orthorhombic Y3Hf3CoHg2 (space group Amm2), uniaxial ε_[010] = -2.4%, ε_⊥ = 0; DFT (PBE); average DOS within approximately ±0.2 eV of the Fermi level 1.269 states/eV per atom
trigonal Hf2AlC3 (space group P-3m1); revPBE; average DOS within approximately ±0.2 eV of the Fermi level 0.439 states/eV per atom
tetragonal NiHgSi4 (space group P4/mmm), at 6 GPa; DFT (PBE); average DOS within approximately ±0.2 eV of the Fermi level 0.416 states/eV per atom
tetragonal CuMnAs; DFT (PBE); average DOS within approximately ±0.2 eV of the Fermi level 0.290 states/eV per atom; maximum site-projected spin moment 3.409 μB [expt.: CuMnAs (tetragonal Cu2Sb type, P4/nmm): ordered moment 3.6 μB (film, for Mn, 300 K, neutron diffraction)]
monoclinic Sn2Ge3Si3 (space group Cm); DFT (PBEsol); average DOS within approximately ±0.2 eV of the Fermi level 0.063 states/eV per atom
hexagonal Pt2Ge (space group P63/mmc); DFT (r2SCAN); average DOS within approximately ±0.2 eV of the Fermi level 0.447 states/eV per atom
cubic HfCr3N4 (space group Pm-3m); DFT (PBEsol) (remark: not the ground state); average DOS within approximately ±0.2 eV of the Fermi level 0.482 states/eV per atom; DOS spin polarization near E_F 45.19 %; maximum site-projected spin moment 2.461 μB
trigonal SnNbGe2 (space group P3m1); PBE+SOC; average DOS within approximately ±0.2 eV of the Fermi level 0.729 states/eV per atom; ⟨v_F⟩ 2.821 10⁵ m/s
monoclinic TiW4 (space group C2/m); DFT-LDA; average DOS within approximately ±0.2 eV of the Fermi level 0.627 states/eV per atom
trigonal TaW2Mo2C5 (space group P3m1), at 6 GPa; PW91; average DOS within approximately ±0.2 eV of the Fermi level 0.281 states/eV per atom
trigonal HfTiVN3 (space group P3m1), (10-10) in-plane biaxial strain of -0.8%; DFT (PBEsol); average DOS within approximately ±0.2 eV of the Fermi level 0.475 states/eV per atom; E_strain 2.343 meV atom⁻¹; ⟨σ_∥⟩ (tension positive) -4.644 GPa
TiTa2Nb2Ru5 (space group P4/mmm), +1.5% biaxial strain in the (001) plane; DFT-LDA; average DOS within approximately ±0.2 eV of the Fermi level 1.023 states/eV per atom
rhombohedral PtNi4 (space group R-3m), (0001) in-plane biaxial strain of -1%; rVV10; average DOS within approximately ±0.2 eV of the Fermi level 1.602 states/eV per atom; DOS spin polarization near E_F -76.64 %; maximum site-projected spin moment 0.738 μB
tetragonal MoRu (space group P4/mmm), same cell size and shape as MoCu; DFT (PBE); average DOS within approximately ±0.2 eV of the Fermi level 1.163 states/eV per atom; ⟨v_F⟩ 5.783 10⁵ m/s
orthorhombic AuCu2Sn (space group Pmmn); DFT (r2SCAN); average DOS within approximately ±0.2 eV of the Fermi level 0.250 states/eV per atom
CoCu3 (space group Cmmm), +2% uniaxial strain along [100]; DFT (PBE); average DOS within approximately ±0.2 eV of the Fermi level 0.679 states/eV per atom; ⟨v_F⟩ 3.420 10⁵ m/s; DOS spin polarization near E_F -49.90 %; maximum site-projected spin moment 1.343 μB
rhombohedral PbSi4Ge5 (space group R3m); TPSS; average DOS within approximately ±0.2 eV of the Fermi level 0.126 states/eV per atom
tetragonal WTcO6 (space group P4/mmm); optB88-vdW; average DOS within approximately ±0.2 eV of the Fermi level 0.200 states/eV per atom
orthorhombic CoAl2 (space group Cmmm), same cell size and shape as TiAl2; DFT-LDA; average DOS within approximately ±0.2 eV of the Fermi level 0.703 states/eV per atom
TaNbS2Se2, two-dimensional (2D) nanosheet, +2% uniaxial strain along the shortest lattice vector, other dimensions fixed; DFT (PBE); average DOS within approximately ±0.2 eV of the Fermi level 0.517 states/eV per atom
hexagonal ZrMoN2 (space group P-6m2); optB88-vdW; average DOS within approximately ±0.2 eV of the Fermi level 0.429 states/eV per atom; ⟨v_F⟩ 4.334 10⁵ m/s
hexagonal ZrN (space group P63/mmc); DFT (PBE); average DOS within approximately ±0.2 eV of the Fermi level 0.265 states/eV per atom
hexagonal Au2BiSn (space group P-6m2); rSCAN; average DOS within approximately ±0.2 eV of the Fermi level 0.434 states/eV per atom
rhombohedral VGe2As (space group R3m); rev-vdW-DF2; average DOS within approximately ±0.2 eV of the Fermi level 0.642 states/eV per atom; ⟨v_F⟩ 2.780 10⁵ m/s